Calculated properties

cubic Y$_2$Pt$_6$B (space group Fm-3m) by SevenNet-l3i5 (machine-learned potential) (remark: doubtful: the cell is unstable against strain in DFT) → incompressibility 180 GPa
trigonal CuInSe$_2$ (copper indium selenide) (space group P3m1) by DFT-LDA → mean atomic volume 23.6 Å^3/atom; vs experimental value: CuInSe2 (I-42d): volume = 24.26 Å³/atom (diffraction)